We ran vdW-DF on 2H-ScCuO2 (P63/mmc) and found that its volume per atom is 13.5 Å3/atom. When it is measured, the volume is 12.79 Å³/atom (300 K, diffraction). When La2AlRuO6 (P4/mmm, no. 123) (at 6 GPa) is calculated with LAK, the volume per atom is 11.7 Å3/atom. We ran LDA on BaCO3 (P63/mmc, no. 194) and found that its volume per atom is 13.0 Å3/atom. When BaCO3 (Pnma) is measured, the volume is 15.22 Å³/atom (diffraction). When Ca2HfRuO6 (C2/m) is calculated with SevenNet-0 (machine-learned potential), the volume per atom is 12.5 Å3/atom. When Si5C3Ge2 (Imm2) (+3% uniaxial strain along [001]) is calculated with PBE, the volume per atom is 13.9 Å3/atom. When Sc2InGaO6 (R3, no. 146) (-2.25% biaxial strain in the (0001) plane) is calculated with PBEsol, the volume per atom is 11.1 Å3/atom. When NbTi3O8 (C2/m, no. 12) is calculated with MACE-MPA-0 (machine-learned potential), the volume per atom is 11.2 Å3/atom. We ran PBEsol on TaVS5 (I4mm) (at 1 GPa) and found that its volume per atom is 30.5 Å3/atom. We ran PBE on rock-salt YAs (Fm-3m) and found that its volume per atom is 24.7 Å3/atom. Experiment gives it a volume of 24.21 Å³/atom (diffraction). When wurtzite AlP is calculated with PBE, the volume per atom is 20.9 Å3/atom. When Ta2TiC3 (P-3m1, no. 164) is calculated with PET-MAD-S 1.6 (machine-learned potential), the volume per atom is 10.8 Å3/atom. We ran PBE on CdMgSSe (P3m1) and found that its volume per atom is 26.4 Å3/atom. We ran PBEsol on BaMnSb2 (I4/mmm, no. 139) (-1.2% biaxial strain in the (100) plane) and found that its volume per atom is 28.3 Å3/atom. When unstrained BaMnSb2 (I4/mmm) is measured, the volume is 31.22 Å³/atom (diffraction). We ran PET-MAD-S 1.6 (machine-learned potential) on alpha-WO3 (P4/nmm, no. 129) and found that its volume per atom is 13.9 Å3/atom. As measured, it has a volume of 13.83 Å³/atom (diffraction). We ran PBEsol on NiAuSi4 (P4/mmm, no. 123) (at 4.5 GPa) and found that its volume per atom is 14.9 Å3/atom. We ran PBE on Ba4CaO5 (I4/mmm) (-0.8% biaxial strain in the (100) plane) and found that its volume per atom is 20.6 Å3/atom.